Calculations on Cu2Ga2Se3S [C2, monoclinic] with PET-OMAD-S (machine-learned potential) yield a formation energy of -0.49 eV/atom. Calculations on ThOHBr [R-3m, rhombohedral] (lattice fixed to that of ThOHCl) with rVV10 yield a lowest optical phonon at the zone centre (negative if imaginary) of 67.20 cm⁻¹. With M06, we obtain for K2PtS2 [Immm, orthorhombic] ((010) in-plane biaxial strain of +2%) a theoretical band gap of 3.42 eV. With rVV10, we obtain for GeP (germanium phosphide) [C2/m, monoclinic] a density of states within about 0.4 eV of the Fermi level of 0.087 states/eV per atom and a highest zone-centre vibration of the computed cell of 354.2 cm⁻¹. Calculations on Ba2Ca4HfO8 [I4/mmm] with GGA-PBEsol yield a bulk modulus of 94 GPa. With GGA-PBEsol, we obtain for CdBeSeTe [Pmm2, orthorhombic] a volume of 24.7 Å³/atom. Calculations on InPO4 (indium(III) phosphate) [I-4, tetragonal] with WC yield a bulk modulus of 19 GPa. Experiment gives InPO4 (Cmcm) a bulk modulus of 97 GPa (powder, synchrotron XRD in a diamond anvil cell). Calculations on NaBrF2 [P6_3/mmc, hexagonal] (uniaxially strained by -0.5% along [0001]) with r²SCAN yield a mean transverse strain of 0.202 %. With r2SCAN+SOC, we obtain for Zr6PtAg [Pm-3, cubic] a formation energy of -0.31 eV/atom. With BLYP, we obtain for Sb2Te5 [Fdd2, orthorhombic] a volume of 47.8 Å³/atom. Calculations on ReTiMoS6 [P3m1, trigonal] with rVV10 yield a magnetic moment of 0.06 μB/atom. With HSE, we obtain for EuGe2-type barium disilicide ((11-20) in-plane biaxial strain of -0.75%) a density of states within about 0.2 eV of the Fermi level of 0.231 states/eV per atom and a mean Fermi velocity of 6.238 10⁵ m/s.